Simulation summary

## La3Al (Pm-3m)
GGA-PBEsol results
length of lattice vector a: 4.882 Å
experimental value: a = 5.059 Å (single crystal, 300 K, single-crystal X-ray diffraction)

## BaSi (barium monosilicide) (Cmcm), (001) face, film 8.3 angstroms in thickness
GGA-PBE results
work function: 2.54 eV

## TiSiGe (P2/c), (001) face, film 6.3 angstroms in thickness
revPBE results
electronic DOS in a window of about ±0.2 eV centered on the Fermi energy: 0.468 states/eV per atom

## LiMgPtSn (F-43m), (110) surface, 6.8 Å film
GGA-PBEsol results
electronic DOS in a window of about ±0.2 eV centered on the Fermi energy: 0.393 states/eV per atom